Simulation summary

At the r2SCAN+D3(BJ) level, SbGaSe2Te (space group Cm) shows a unit-cell edge length a of 19.28 angstrom, a unit-cell parameter b of 3.940 angstrom, a unit cell dimension c of 6.946 angstrom, a ρ of 6.042 g/cm³, a mean nearest-neighbour distance of 2.705 angstrom and a β (conventional cell) of 96.25 °.
At the r2SCAN level, Sc$_{3}$AlN$_{4}$ (space group C2/m, No. 12) shows a unit-cell edge length a of 10.31 angstrom, a unit-cell parameter b of 3.113 angstrom, a unit cell dimension c of 5.414 angstrom, a ρ of 4.223 g/cm³, a mean nearest-neighbour distance of 2.166 angstrom and a β (conventional cell) of 99.63 °.
According to PBE+D3(BJ), the $\mathrm{Bi_{S}}$ defect in HfSSe (space group P3m1, No. 156) (+1.5% (0001) epitaxial strain, dopant fraction 1/9) has a unit-cell edge length a of 3.715 angstrom, a unit cell dimension c of 5.966 angstrom, an average bond length at the dopant site (3 nearest neighbors) of 2.960 angstrom and a volumetric strain based on volume per atom of 1.098 %.
According to r2SCAN, SnSiO$_{4}$ (space group Pc, No. 7) has a unit-cell edge length a of 5.261 angstrom, a unit-cell parameter b of 7.659 angstrom, a unit cell dimension c of 4.908 angstrom, a ρ of 3.544 g/cm³, a mean nearest-neighbour distance of 1.725 angstrom and a β (conventional cell) of 92.57 °.
According to PBEsol, sulvanite-type copper tantalum sulfide (space group P$\bar{4}$3m, No. 215) has a unit-cell edge length a of 5.414 angstrom. When it is measured, a = 5.514 Å (powder).
According to PBEsol, Ba$_{2}$TaSnO$_{6}$ (space group P4/mmm, No. 123) has a unit-cell edge length a of 4.104 angstrom and a unit cell dimension c of 16.52 angstrom.
According to r2SCAN, Au substituting for Zn in Cd3ZnTe4 (space group P-43m) (1 in 4) has a unit-cell edge length a of 6.449 angstrom, an average bond length at the dopant site (4 nearest neighbors) of 2.733 angstrom and a volumetric strain based on volume per atom of 0.225 %.
At the r2SCAN+rVV10 level, Cl substituting for S in Cd2SSe (space group P4/nmm) (1 in 8) shows a unit-cell edge length a of 3.939 angstrom, a unit cell dimension c of 11.10 angstrom, an average bond length at the dopant site (6 nearest neighbors) of 2.873 angstrom and a volumetric strain based on volume per atom of 0.889 %.
At the rev-vdW-DF2 level, the $\mathrm{W_{Hf}}$ defect (next to 6 Se) in HfSeTe (space group P$\bar{6}$m2, No. 187) (1 out of 8) shows a unit-cell edge length a of 3.694 angstrom, a unit cell dimension c of 13.44 angstrom, an average bond length at the dopant site (6 nearest neighbors) of 2.598 angstrom and a volumetric strain based on volume per atom of -3.075 %.
According to PBE, Ta$_{2}$NbN$_{3}$ (space group P$\bar{6}$, No. 174) has a unit-cell edge length a of 5.235 angstrom and a unit cell dimension c of 2.922 angstrom.
According to rev-vdW-DF2, the $\mathrm{Cl_{Te}}$ defect (site 1 of 7) in Mo$_{4}$STe$_{7}$ (space group P3m1, No. 156) (4.76% Cl doping) has a unit-cell edge length a of 3.474 angstrom, a unit cell dimension c of 27.57 angstrom, an average bond length at the dopant site (3 nearest neighbors) of 2.489 angstrom and a volumetric strain based on volume per atom of -1.124 %.
At the PBE level, the $\mathrm{O_{N}}$ defect (site 3 of 4) in Sc$_{5}$InN$_{6}$ (space group Cmmm, No. 65) (1 out of 12) shows a unit-cell edge length a of 4.547 angstrom, a unit-cell parameter b of 13.61 angstrom, a unit cell dimension c of 4.564 angstrom, an average bond length at the dopant site (6 nearest neighbors) of 2.326 angstrom and a volumetric strain based on volume per atom of -0.311 %.